strontium zirconate [Cmcm], at 5 GPa / GLLB-SC / theoretical E_gap 6.75 eV
Mn2Pd3Au3 [Pmmm] / r²SCAN / longitudinal sound velocity vl (polycrystalline) 4.192 km s⁻¹ / transverse elastic wave velocity in the polycrystal 2.112 km s⁻¹ / elastic-constant Debye temperature TD 280.9 K
MgSc3O [Cmcm] / TM (remark: doubtful: it includes the strain energy of another functional's geometry) / E_f -1.24 eV atom⁻¹
SnSi3 [P-4m2] / r²SCAN / theoretical minimum vertical band gap 0.272 eV
ScYAsSb [R3m] / GGA-PBEsol / bulk modulus B0 77 GPa
Ir4AgCu [Amm2], +1.2% uniaxial strain along [010] / r²SCAN / longest Ag–neighbour distance in the first coordination sphere 2.801 Å / mean transverse strain ε_trans -0.332 %
TaMoCo8Al2 [P3m1] / r²SCAN / net magnetization 1.12 μB per atom
barium digermanide [P6/mmm] / r2SCAN+SOC / average volume per atom 28.3 Å3/atom [experimental value: BaGe2 (I41/amd): volume 27.76 Å³/atom (diffraction)]
α-oxygen, at 1.5 GPa / mBJ / largest atomic spin magnetic moment 0.887 μB
cubic lanthanum ferrite / GGA-PBEsol / theoretical E_gap 0.00 eV
C4H12CuN2O4 [P2_1/c], at 1 GPa / rVV10 / theoretical E_gap 0.88 eV
AgSbS16F6 [C2/c], at 2 GPa / rVV10 / average volume per atom 19.7 Å3/atom [experimental value: AgSbS16F6 (C2/c) at ambient pressure: volume 21.92 Å³/atom (diffraction)]
Au3In4 [C2/m] / GGA-PBEsol / density of states within about 0.2 eV of the Fermi energy 0.360 states/eV per atom
Ga2Mg5Bi [I4/mmm] / v2-sregTM / theoretical E_gap 0.00 eV
V4MoIr5 [P4/mmm] / r²SCAN / D_calc 15.04 g/cm3 / average nearest-neighbour interatomic distance 2.670 Å / lattice constant a 2.744 Å / cell length c 18.49 Å / Mo-site bond length averaged over the 12 nearest neighbours 2.750 Å
Cu3Ni2AgIn2 [R3m] / BEEF-vdW / density of states within about 0.2 eV of the Fermi energy 0.461 states/eV per atom